First-principles data

[r²SCAN] gamma-Ge3N4: cohesion energy = 4.46 eV per atom
[PBEsol] Cd2SnO4 (Pbam): calculated band gap = 0.48 eV
[PBEsol] monoclinic Tl2Te (C2/c): lattice parameter a = 15.637 Å, lattice parameter b = 8.886 Å, c-axis length = 30.921 Å, unit cell parameter beta = 100.35 deg
[B3LYP] trigonal Cs2HfF6 (P-3m1) (remark: the highest polar mode's): transverse optical phonon frequency at the Γ point = 458 cm⁻¹
[PBE] monoclinic AsSeI (P21/c): E_f = -0.19 eV per atom
[r²SCAN+D4] orthorhombic CoB (Pnma): net spin moment = 0.00 μB/atom
[LAK] beta-pyrochlore RbOs2O6: lattice parameter a = 10.186 Å; vs observed: a = 10.12 Å (beta-pyrochlore)
[HISS] rutile MgF2 (P42/mnm), on the r2SCAN structure: calculated Eg (direct) = 10.80 eV; vs observed: band gap = 12.0 eV
[r²SCAN0] C15 LaRh2 (Fd-3m): E_f = -0.91 eV per atom
[revPBE+D3] rhombohedral CdCl2 (R-3m): lattice parameter a = 3.854 Å, c-axis length = 17.342 Å; vs observed: a = 3.85, c = 17.46 Å (CdCl2 type)
[r²SCAN+D4] rock-salt NaI: longitudinal velocity of sound = 2.92 km s⁻¹, transverse sound speed cT = 1.68 km s⁻¹, Debye temperature = 171 K; vs observed: longitudinal speed of sound = 2.72 km/s (298 K), transverse speed of sound = 1.518 km/s (NaCl structure, polycrystal, derived from elastic constants and density, VRH average), Debye temperature = 164 K (calorimetric, near 0 K, from T^3 law)
[revPBE] cubic Rb2SnBr6: E_f = -1.21 eV per atom
[revPBE] EuVO4 (I41/amd): lattice parameter a = 7.416 Å, c-axis length = 6.456 Å; vs observed: a = 7.237, c = 6.367 Å (zircon)
[r²SCAN+D4] γ′-Ni3Al: single-crystal elastic constant C33 = 283 GPa, single-crystal elastic constant C44 = 159 GPa, single-crystal elastic constant C66 = 159 GPa; vs observed: C44 = 125.8 GPa (cubic L12, single crystal)
[optB88-vdW] orthorhombic Mo2C: lattice parameter a = 4.745 Å, lattice parameter b = 6.073 Å, c-axis length = 5.232 Å; vs observed: a = 4.737, b = 6.032, c = 5.202 Å (powder XRD, on the paper's own axes)
[r²SCAN+rVV10] tetragonal AgAlTe2 (I-42d): cohesion energy = 3.38 eV per atom
[MS2] Ti2CS MAX phase: single-crystal elastic constant C33 = 382 GPa, single-crystal elastic constant C44 = 172 GPa, single-crystal elastic constant C66 = 127 GPa
[BEEF-vdW, Reuss's bound, as under hydrostatic pressure] monoclinic PbCrO4 (P21/c): incompressibility = 25 GPa; vs observed: bulk modulus = 57 GPa (powder, 295 K, X-ray diffraction in a diamond cell)
[OFR2] OsSe2 (Pa-3): E_f = -0.26 eV per atom; vs observed: formation enthalpy = -136 kJ/mol (powder, 298 K, torsion effusion decomposition pressures)
[PBE] monoclinic Zn2MoO4(SeO3) (P21): lattice parameter a = 5.185 Å, lattice parameter b = 8.714 Å, c-axis length = 7.405 Å, unit cell parameter beta = 98.86 deg
[r²SCAN+D3] Nd3Ni13B2 (P6/mmm) (remark: in its own antiferromagnetic order; 4f moments left out): net spin moment = 0.00 μB/atom; vs observed: Nd3Ni13B2 (phase not stated): saturation moment per atom = 0.381 μB (4.2 K, at 9 T)
[r²SCAN] rock-salt SnTe (Fm-3m): single-crystal elastic constant C33 = 127 GPa, single-crystal elastic constant C44 = 18.7 GPa, single-crystal elastic constant C66 = 18.7 GPa; vs observed: C44 = 11.72 GPa (298 K)
[PBE0] Ruddlesden-Popper Sr2TiO4: calculated Eg (direct) = 4.50 eV
[RPBE] cubic Pd2HfGa (Fm-3m): V/N = 17.0 Å3/atom
[HSE06+D3] hexagonal Ni2P: lattice parameter a = 5.736 Å, c-axis length = 3.251 Å; vs observed: a = 5.865, c = 3.387 Å (hexagonal)
[AM05] calcite-type NiCO3: local spin moment on Ni = 1.49 μ_B; vs observed: ordered moment = 1.9 μB (for Ni, at 4.5 K, by neutron diffraction, on a powder)
[revPBE+D3] diamond cubic Si (Fd-3m) (remark: D3 may have made this false): transverse optical phonon frequency at the Γ point = 527 cm⁻¹, long-wavelength LO phonon frequency ωLO = 527 cm⁻¹; vs observed: zone-centre TO phonon = 520.7 cm⁻¹ (substrate Raman peak), zone-centre LO phonon = 15.53 THz (degenerate LO and TO at zone centre)
[r²SCAN+rVV10 with independent particles and HSE06's gap, at long wavelengths] rock-salt KBr, structure from r2SCAN with the rVV10 vdW correction: index of refraction (n) = 1.61, optical birefringence = 0.000; vs observed: refractive index = 1.52 (mid-IR optics)
[B3LYP] mullite-type BiMn2O5: local spin moment on Mn = 3.25 μ_B
[r²SCAN+rVV10] cubic perovskite BaTiO3: lattice parameter a = 3.983 Å; vs observed: a = 4.012 Å (cubic perovskite, above 200 C)
[rev-vdW-DF2] tistarite (Ti2O3): longitudinal velocity of sound = 8.61 km s⁻¹, transverse sound speed cT = 4.38 km s⁻¹, Debye temperature = 671 K; vs observed: longitudinal speed of sound = 8.523 km/s (α-Al2O3 type, 300 K, Hill average of single-crystal constants, ultrasonic pulse), transverse speed of sound = 4.529 km/s (α-Al2O3 type, 300 K, Hill average of single-crystal constants, ultrasonic pulse), Debye temperature = 689.6 K (α-Al2O3 type (trigonal), single crystal, 300 K, from elastic constants, from Hill average moduli, ultrasonic pulse)
[PBE0] L12 Zr3Al: polycrystalline shear modulus G = 61.3 GPa, aggregate Young's modulus = 154 GPa, isotropic transverse contraction ratio = 0.254, single-crystal elastic constant C11 = 167 GPa, single-crystal elastic constant C12 = 72.9 GPa, single-crystal elastic constant C13 = 72.9 GPa; vs observed: Young's modulus = 135 GPa (L1_2)